Calculated properties

HSEsol gives CuAl in P6/mmm, no. 191 a computed band gap of 0.00 eV. Experimentally, CuAl (C2/m) has a band gap of 0 eV (metallic, no gap).
sX-LDA predicts that GaLiSi2O6 in C222, no. 21 has a computed band gap of 6.03 eV.
HISS gives RbAgH2I4 in I222 a computed band gap of 4.37 eV.
B3PW91 gives cubic ZrBaO3 (uniaxially strained by -1% along [001]) a computed band gap of 4.86 eV. Experiment gives unstrained ZrBaO3 (cubic perovskite, Pm-3m) a band gap of 5.3 eV.
HSE06 hybrid DFT predicts that Ca2SF2 in P-3m1 has a computed band gap of 4.69 eV.
HSE06 hybrid DFT gives In3Zr in I4/mmm, no. 139 ((001) plane strained biaxially by +2.4%) a computed band gap of 0.00 eV.
r²SCAN50+SOC gives LuInO2F2 in Pc a computed band gap of 6.92 eV.
LDA (VWN) predicts that CdKCl2Br in P4/mmm, no. 123 has a computed band gap of 1.11 eV.
HSE06 hybrid DFT predicts that Ruddlesden–Popper Ti2Sr3O7 in I4/mmm, no. 139 ((001) plane strained biaxially by -1.6%) has a computed band gap of 3.54 eV. In the lab, unstrained Ti2Sr3O7 (I4/mmm) shows a band gap of 3.22 eV (powder, photoelectrochemical photocurrent spectrum).
DD-r²SCANH gives ThSe2Cl2 in C2/m, no. 12 ((001) plane strained biaxially by +3%) a computed band gap of 2.65 eV.
B1WC gives MgCO3 in P321, no. 150 (uniaxially strained by +1% along [0001]) a computed band gap of 6.57 eV.
DFT (PBEsol) predicts that Sr2CaBN3 in P4/mmm has a computed band gap of 0.83 eV.
HSE06 hybrid DFT predicts that Hf3SiO8 in Immm, no. 71 has a computed band gap of 4.34 eV.
sX-LDA gives K2HOCl in P2_1/m, no. 11 (uniaxially strained by +1% along [001]) a computed band gap of 5.03 eV.
r2SCAN meta-GGA predicts that RbKSeS in P3m1 (on the lattice of CsKSeS) has a computed band gap of 1.31 eV.
RS-DDH predicts that Na2KP in Pmmn, no. 59 ((001) plane strained biaxially by -0.75%) has a computed band gap of 1.08 eV.